DFT results

| Compound | Symmetry | Method | Remark | Result | measured |
|---|---|---|---|---|---|
| Mn5W(PO4)6 | P1, #1 | r2SCAN+U | - | theoretical minimum direct energy gap 0.42 eV | - |
| NaInTe2 | Ibam, #72 | HSE06 | - | theoretical minimum direct energy gap 1.71 eV; volumetric mass density 5.08 g cm⁻³ | - |
| CoCrO4 | Cmcm, #63 | HSE06 | - | theoretical minimum direct energy gap 2.73 eV; volumetric mass density 4.02 g cm⁻³; E_hull (compound itself excluded from the hull) 80 meV atom⁻¹ | CoCrO4 (phase not stated): density = 4 g/cm³ (298 K) |
| Zn3TeSe2 | Cc, #9 | HSEsol | - | theoretical minimum direct energy gap 2.17 eV; theoretical band gap with SOC 1.98 eV; volumetric mass density 5.53 g cm⁻³; E_hull (compound itself excluded from the hull) 14 meV atom⁻¹ | - |
| chalcopyrite AgGaSe2 | I-42d | HSE06 | - | theoretical minimum direct energy gap 1.40 eV; theoretical band gap with SOC 1.35 eV | band gap = 1.8 eV, band gap = 1.83 eV (chalcopyrite, 300 K) |
| AgCdGaTe3 | Cm, #8 | r2SCAN+rVV10 | - | theoretical minimum direct energy gap 0.28 eV | - |
| CuHg2AlS4 | I-4 | HSE06 | - | theoretical minimum direct energy gap 1.34 eV; theoretical band gap with SOC 1.32 eV | - |
| RbGaSn | P63/mmc, #194 | r2SCAN+rVV10 | - | theoretical minimum direct energy gap 0.18 eV | - |
| CsCrV2O7 | P2/c, #13 | HSE06 | - | theoretical minimum direct energy gap 3.40 eV; volumetric mass density 4.49 g cm⁻³; E_hull (compound itself excluded from the hull) 44 meV atom⁻¹ | - |
| orthorhombic LuAlO3 | - | HSE06 | - | theoretical minimum direct energy gap 7.74 eV; volumetric mass density 8.36 g cm⁻³; E_hull (compound itself excluded from the hull) 15 meV atom⁻¹ | density = 8.3 g/cm³ (perovskite, single crystal, Ce-activated) |
| KO2 | C2/c | HSE06 | - | theoretical minimum direct energy gap 2.67 eV | - |
| Ruddlesden-Popper Sr3Fe2O6 | I4/mmm, #139 | r2SCAN+U | - | theoretical minimum direct energy gap 2.47 eV | - |
| MgHgSeS | R3m | HSE06 | - | theoretical minimum direct energy gap 1.24 eV; theoretical band gap with SOC 1.12 eV | - |
| Li3PaSe4 | P2/c, #13 | HSE06 | - | theoretical minimum direct energy gap 2.30 eV | - |
| stannite Cu2ZnGeSe4 | I-42m, #121 | HSE06 | - | theoretical minimum direct energy gap 0.81 eV | Cu2ZnGeSe4 (I-4): band gap = 1.38 eV (powder, diffuse reflectance) |
| Er2OS2 | P21/c | HSE06 | 4f levels left out | theoretical minimum direct energy gap 3.73 eV | - |
| InGeAs | Imm2, #44 | HSE06 | - | theoretical minimum direct energy gap 0.34 eV | - |
| CaLu2O4 | Pnma, #62 | HSE06 | - | theoretical minimum direct energy gap 5.35 eV | - |
| RbLiHgS2 | I-4m2, #119 | HSE06 | - | theoretical minimum direct energy gap 2.05 eV | - |
| Rb2Al2O(OH)6 | Aea2, #41 | HSE06 | - | theoretical minimum direct energy gap 6.30 eV | - |
| Mg5O4(OH)2 | P-3m1, #164 | HSE06 | - | theoretical minimum direct energy gap 6.01 eV | - |
| InSb3Se6 | P21/m | HSE06 | - | theoretical minimum direct energy gap 0.75 eV | - |
| C3N3Cl3 | C2/c | r2SCAN+D4 | - | theoretical minimum direct energy gap 4.31 eV | - |
| Li4ScF7 | P-1, #2 | HSE06 | - | theoretical minimum direct energy gap 9.00 eV | - |
| ilmenite-type CaSnO3 | - | HSE06 | - | theoretical minimum direct energy gap 5.08 eV | - |
| CeCrN2 | P21/c | r2SCAN | - | theoretical minimum direct energy gap 0.54 eV; theoretical band gap with SOC 0.50 eV | - |
| NaAlTe2 | I4/mcm, #140 | HSE06 | - | theoretical minimum direct energy gap 2.03 eV; theoretical band gap with SOC 1.92 eV | - |
| Zn2Mo3O8 | P63mc, #186 | HSE06 | - | theoretical minimum direct energy gap 3.00 eV; volumetric mass density 6.38 g cm⁻³ | smallest direct gap = 1.9 eV (single crystal, photoelectrochemical photocurrent spectrum) |
| ZnBe3O4 | I-42m, #121 | HSE06 | - | theoretical minimum direct energy gap 6.37 eV | - |
| LiTaO2 | P63/mmc | HSE06 | - | theoretical minimum direct energy gap 2.71 eV; theoretical band gap with SOC 2.47 eV | - |
| LiBeSb | P63mc, #186 | HSE06 | - | theoretical minimum direct energy gap 1.77 eV | - |
| spinel MgSc2Te4 | - | r2SCAN+rVV10 | - | theoretical minimum direct energy gap 0.74 eV | - |